DFT results

delta-Y$_{2}$S$_{3}$ [P2$_{1}$/m, #11] / HSEsol / cell length a: 10.107 Å / b-axis lattice constant: 3.991 Å / lattice constant c: 17.411 Å / unit-cell angle β: 98.69 deg
RbH$_{3}$Se$_{2}$O$_{6}$ [P2$_{1}$2$_{1}$2$_{1}$, #19], on the r2SCAN structure / HISS / computed E$_{g}$: 6.29 eV [measured: optical gap = 4.84 eV (single crystal, 293 K, optical absorption edge)]
Ru2TiGe [Fm-3m] / r2SCAN / E$_{form}$: -0.76 eV per atom
CsTa3O6(SeO3)2 [P-3m1, no. 164] / SCAN / E$_{form}$: -2.32 eV per atom
Ti$_{2}$Sm$_{2}$O$_{5}$S$_{2}$ [I4/mmm, #139] / r²SCANh (remark: 4f levels left out) / computed E$_{g}$: 1.85 eV [measured: band gap = 2.13 eV]
brannerite-type V$_{2}$MgO$_{6}$ / rev-vdW-DF2 / E$_{form}$: -2.60 eV per atom [measured: formation enthalpy = -526.19 kcal/mol (298 K)]
vacancy-ordered double perovskite Rb$_{2}$TeBr$_{6}$ / rVV10 / volume: 34.6 Å^3/atom
Lu$_{7}$CsS$_{11}$ [Cmce, #64] / r²SCAN0 / E$_{form}$: -2.40 eV per atom
PdI2O6 [Pbca, #61] / PBE0 / volume: 16.2 Å^3/atom [measured: volume = 14.76 Å³/atom (293 K, diffraction)]
ZnSe / r²SCANh / ω$_{max}$(Γ) with LO-TO splitting: 252 cm^-1 / ω$_{LO}$(Γ): 252 cm^-1 [measured: zone-centre LO phonon = 246 cm⁻¹ (zincblende, infrared lattice spectra)]
orthorhombic Ni$_{2}$Si / RPBE / compression modulus: 177 GPa [measured: bulk modulus = 147 GPa (orthorhombic Pbnm, x-ray diffraction)]
MoNa$_{2}$O$_{4}$ [Fd$\bar{3}$m, #227] / r²SCANh / static dielectric constant κ: 5.9 [measured: static permittivity = 4.1 (α, ceramic, at 13.394 GHz, sintered at 660 °C)]
B2 AlNi [Pm$\bar{3}$m, #221] / PET-OMATPES (a learned potential that was trained on r²SCAN), at its own relaxed structure and not DFT's / volume: 11.7 Å^3/atom [measured: volume = 11.96 Å³/atom (diffraction)]
Rb5Li6B11O22 [C2] / RPBE / volume: 13.6 Å^3/atom [measured: volume = 12.34 Å³/atom (153 K, diffraction)]
perovskite MnNaF$_{3}$ / SCAN (remark: in its own antiferromagnetic order) / net magnetization: 0.00 μB per atom
Rb$_{3}$Sb$_{2}$Br$_{9}$ [P$\bar{3}$m1, #164] / HSE06, corrected for spin-orbit coupling / E$_{form}$: -1.22 eV per atom
FeCuSe$_{2}$ [P$\bar{4}$2m, #111] / B3LYP / volume: 24.4 Å^3/atom [measured: FeCuSe2 (P-42c): volume = 21.12 Å³/atom (diffraction)]
zircon-type YAsO$_{4}$ / MS2 / computed smallest direct band-gap energy E$_{g}$,dir: 4.65 eV
CsScSe$_{2}$O$_{6}$ [Pnma, #62], on the r2SCAN structure / mBJ / computed E$_{g}$: 5.11 eV [measured: optical gap = 5.2 eV (298 K, UV-vis diffuse reflectance)]
NiMn [P4/mmm, #123] / r²SCAN+rVV10 / local spin moment on Mn: 3.76 μ_B / local spin moment on Ni: 1.02 μ_B [measured: NiMn (ordered, alternate (001) Ni and Mn layers): ordered moment = 4 μB (for Mn, neutron diffraction)]
diamond-cubic Ge [Fd-3m] / RPBE / transverse optical phonon frequency at the Γ point: 267 cm^-1 / ω$_{LO}$(Γ): 267 cm^-1 [measured: zone-centre TO phonon = 301 cm⁻¹ (300 K), zone-centre LO phonon = 37 meV (300 K)]
bcc Ba / optB86b-vdW / longitudinal sound speed: 2.13 km/s / S-wave velocity V$_{S}$: 1.26 km/s / T$_{Debye}$: 102 K [measured: longitudinal speed of sound = 2080 m/s (295 K), transverse speed of sound = 1160 m/s (295 K), Debye temperature = 110 K (low temperature)]
BaCuTeF [P4/nmm], on the r2SCAN structure / r²SCAN0 / computed smallest direct band-gap energy E$_{g}$,dir: 2.83 eV [measured: band gap = 2.3 eV (298 K, bulk sample)]
inverse spinel Fe$_{2}$CoO$_{4}$ [Imma, #74] / r²SCANh / E$_{form}$: -1.74 eV per atom [measured: Fe2CoO4 (Fd-3m): formation enthalpy = -1089 kJ/mol (298 K)]
EuF3 [Pnma] / B3LYP / computed smallest direct band-gap energy E$_{g}$,dir: 4.73 eV
perovskite NiKF$_{3}$ / RPBE / computed smallest direct band-gap energy E$_{g}$,dir: 1.61 eV [measured: band gap = 6.2 eV (cubic perovskite, approximate value)]
CuSO4 [Pnma] / PBE / computed smallest direct band-gap energy E$_{g}$,dir: 0.61 eV
LaAu [Pnma] / SCAN / cell length a: 7.613 Å / b-axis lattice constant: 4.826 Å / lattice constant c: 5.894 Å [measured: a = 7.605 Å (single crystal, 295 K, single-crystal X-ray diffraction, on the paper's own axes)]
calcite-type CoCO$_{3}$ / r²SCAN+U / cell length a: 4.673 Å / lattice constant c: 14.861 Å [measured: a = 4.662, c = 14.955 Å (powder, X-ray diffraction)]
baghdadite (ZrCa$_{3}$Si$_{2}$O$_{9}$) / r²SCAN+D4 / E$_{form}$: -3.44 eV per atom
Tl$_{3}$PS$_{4}$ [Pnma, #62], on the r2SCAN+rVV10 structure / G0W0@HSE06 / computed E$_{g}$: 3.24 eV [measured: band gap = 2.0 eV (from S K emission and absorption edges, error 0.2 eV, X-ray emission and absorption)]
CdTbCsSe$_{3}$ [Cmcm, #63] / B3LYP (remark: 4f levels left out) / computed smallest direct band-gap energy E$_{g}$,dir: 3.26 eV [measured: band gap = 2.6 eV (single crystal, (001) face)]